We ran LDA on B4AsN3 [P-43m, no. 215] and found that its transverse speed of sound in a polycrystal is 7.566 km/s and its elastic Debye temperature is 1265 K.
When a neutral Al vacancy (V_Al) in cubic aluminum trifluoride (32-atom cell, Al-rich growth conditions) is calculated with PET-OMat-S (machine-learned potential), the formation energy is 17.3 eV.
We ran PBE on the (11-20) face of Al5P3N2 [R3m, no. 160] (5.4 Å thin film) and found that its mean distance to the nearest neighbour is 2.095 Å, its distance between the film's outermost nuclei is 4.446 Å and its shortest distance between two atoms is 1.822 Å.
We ran PBE+D3(BJ) on a neutral Se vacancy (V_Se) (site 2 of 3) in ordered GaSe0.75S0.25 [P3m1, no. 156] (32-atom supercell at +2% (0001) epitaxial strain) (remark: doubtful) and found that its computed widest gap near the Fermi level is 0.344 eV.
We ran SCAN on a substitutional As impurity at the S site (As_S) (site 2 of 4) in NbMoS4 (niobium molybdenum sulfide) [P-3m1, no. 164] (12.5% As doping) and found that its density of states within about 0.4 eV of the Fermi level is 0.329 states/eV per atom.
When the (11-20) face of La-Ga compound LaGa2 [P6/mmm, no. 191] (10.7 Å thin film) is calculated with PBE, the work function is 3.8 eV.
When the (010) surface of TaAsP [C2/m] (5.0 Å film) is calculated with r2SCAN, the mean distance to the nearest neighbour is 2.432 Å, the distance between the film's outermost nuclei is 3.415 Å and the shortest distance between two atoms is 2.195 Å.
We ran PW91 on the (11-20) face of In2NP [P3m1, no. 156] (5.8 Å thin film) and found that its surface energy is 0.6 J/m².
When ordered InSe0.5S0.5 [P3m1, no. 156] is calculated with PET-MAD-S 1.6+D3(BJ) (machine-learned potential), the volume is 28 Å³ per atom.
When a nanosheet of ordered HfSe1.5S0.5 is calculated with TPSS, the electron affinity is 5.1 eV.
When the (100) face of indium monobismuthide [P4/nmm, no. 129] (9.9 Å thin film) is calculated with PW91, the computed band gap is 0.0 eV.
When 1T-TiTe2 [P-3m1] is calculated with PBE+D3(BJ), the volume is 25 Å³ per atom. Experimentally, it has a volume of 26.76 Å³/atom (diffraction).
We ran r2SCAN+rVV10 on tungsten disulphide [P63/mmc, no. 194] and found that its volume is 18 Å³ per atom. Experiment gives it a volume of 17.68 Å³/atom (diffraction).
We ran HSE06@PBE on a nanosheet of ordered Sn0.5Ge0.5Se [Pmc21, no. 26] (layer number N = 1) and found that its computed smallest direct gap is 1.665 eV.
When the (110) face of barium silicide [I41/amd, no. 141] (5.0 Å thin film) is calculated with PBE, the mean distance to the nearest neighbour is 2.675 Å, the distance between the film's outermost nuclei is 3.713 Å and the shortest distance between two atoms is 2.310 Å.
We ran PBEsol on the (110) face of Ti2SnN3Br [P4/mmm, no. 123] (6.5 Å thin film) and found that its surface energy is 0.3 J/m².